DFT results

cubic ruthenium germanide (RuGe) [Pm-3m] | r2SCAN meta-GGA | density 10.57 g/cm³ | mean distance to the nearest neighbour 2.607 Å | lattice constant a 3.010 Å | mean distance from Ge to its 8 nearest neighbours 2.607 Å
BaSrPb4 [P21/m], 2 + 2 superlattice | HSE12s | volume 36.5 Å³/atom
rhombohedral lanthanum zirconium phosphide (LaZrP2) [R-3m] | PET-OMat-S (machine-learned potential) | energy of formation -1.48 eV/atom
orthorhombic nickel platinum germanide (NiPtGe4) [P21212], 2 + 2 superlattice | HISS | density of states within about 0.4 eV of the Fermi level 0.262 states/eV per atom
tetragonal calcium copper bismuth antimonide (Ca2Cu2BiSb) [P-4m2], 1 + 1 superlattice | r2SCAN-L | volume 23.8 Å³/atom
tetragonal ruthenium nickel aluminum carbide (Ru2Ni4Al2C) [P4/mmm] | SCAN+rVV10 | reflectance at 589 nm 57.20 % | refractive index at 589 nm 2.821 | extinction coefficient at 589 nm 3.430 | refractive index at 193 nm 2.022 | extinction coefficient at 193 nm 1.726
monoclinic AlCoFeMnSc2 [P21/m], 1 + 1 superlattice | DFT (PBEsol) | density 5.591 g/cm³ | mean distance to the nearest neighbour 2.566 Å | lattice constant a 4.943 Å | lattice constant b 4.821 Å | lattice constant c 7.145 Å | β of the conventional cell 90.46 °
Ru2NiPt8Au [Pmm2], 1 + 1 superlattice | DFT (PBEsol) | volume 14.6 Å³/atom
tetragonal Mn2Mo2VTaGe2 [P-4m2], 1 + 1 superlattice | DFT (PBEsol) | energy of formation -0.08 eV/atom
tetragonal barium copper zinc germanide (Ba2CuZn4Ge3) [P-4m2] | HSE06 hybrid DFT | volume 21.5 Å³/atom
monoclinic ordered Ba0.5Sr0.5Se0.25S0.25Te0.5 [Pm], 2 + 2 superlattice | PET-OMat-S (machine-learned potential) | energy of formation -1.88 eV/atom
β-cristobalite SiO2 [I-42d] | rigid-ion Morse (force field) (remark: doubtful) | volume 17.0 Å³/atom; vs experimental value: SiO2 (P3221): volume 12.56 Å³/atom (diffraction)
monoclinic Ni2Pd2Fe6CoMn [Pm], 2 + 2 superlattice | r2SCAN meta-GGA | net moment 2.02 μB/atom
orthorhombic intermetallic Pt5Sn [Cmmm] | DFT (PBEsol) | energy of formation -0.24 eV/atom
monoclinic yttrium germanide (YGe2) [C2/m] | r2SCAN meta-GGA | energy of formation -0.58 eV/atom
monoclinic intermetallic In2Cu5Ir5 [P2/m], 1 + 1 superlattice | r2SCAN meta-GGA | mean distance from Cu to its 12 nearest neighbours 2.724 Å | mean distance from Ir to its 12 nearest neighbours 2.722 Å
Cs2MnCdBr6 [P-3m1], 1 + 1 superlattice | HSE06 hybrid DFT | net moment 0.50 μB/atom
monoclinic zirconium chromium vanadium carbide (ZrCrV4C2) [C2/m], 2 + 2 superlattice | r2SCAN meta-GGA | volume 11.7 Å³/atom
orthorhombic ordered Mg0.25Cd0.25Zn0.25Hg0.25Se [Pmm2], 1 + 1 superlattice | r2SCAN meta-GGA | mean electron mass 0.11 m_e
Ag4PtAu [P-3m1], 2 + 2 superlattice | DFT (PBEsol) | energy of formation -0.02 eV/atom
Pb2Bi2S5, sheet, two layers, turned 180°, S over a deeper S | r2SCAN+rVV10 | lattice constant a 4.087 Å | mean distance to the nearest neighbour 2.851 Å | height between the outermost atoms 29.83 Å | spacing of the two layers' centres 16.29 Å
hexagonal close-packed Nb | PBEsol+DMFT | largest lasting moment of a d shell in the paramagnet 0.135 μB | largest instantaneous moment of a d shell 1.751 μB | mass enhancement of the quasiparticles 1.130
trigonal intermetallic ZrScAl [P3m1], 2 + 2 superlattice | r2SCAN meta-GGA | volume 20.8 Å³/atom
Cu3FeSe2S2 [Cmm2], 1 + 1 superlattice | DFT (PBEsol) | net moment 0.38 μB/atom
orthorhombic ordered MgSn0.5Ge0.5O3 [Amm2], 2 + 2 superlattice | evGW0@r2SCAN | calculated band gap 4.79 eV
tetragonal intermetallic Y3Ru2Cd [P4/mmm] | r2SCAN meta-GGA (remark: doubtful: the average over energy may be far from the value at the Fermi level itself, and can even change the other way) | density of states within about 0.4 eV of the Fermi level 0.564 states/eV per atom
tetragonal intermetallic FeCo2Pt2Pd3 [P4/nmm], 2 + 2 superlattice | r2SCAN meta-GGA (remark: doubtful: it includes the strain energy of another functional's geometry) | energy of formation -0.07 eV/atom
hexagonal cadmium telluride (CdTe) [P63/mmc] | DFT (PBEsol) | density of states within about 0.4 eV of the Fermi level 0.296 states/eV per atom
CdHgC2N4 [R-3m], 2 + 2 superlattice | HSE06 hybrid DFT | density 5.943 g/cm³ | mean distance to the nearest neighbour 1.520 Å | lattice constant a 3.622 Å | lattice constant c 58.00 Å | mean distance from Cd to its 6 nearest neighbours 2.396 Å | mean distance from Hg to its 6 nearest neighbours 2.418 Å
ScCoBC [Pmm2], 3 + 3 superlattice | r2SCAN meta-GGA | energy of formation -0.35 eV/atom
tetragonal intermetallic Hf4Ni [I4/mmm] | OFR2 | density of states within about 0.4 eV of the Fermi level 1.031 states/eV per atom
hexagonal LuHBr2 [P63/mmc] | DFT-LDA (remark: doubtful: it includes the strain energy of another functional's geometry) | energy of formation -1.77 eV/atom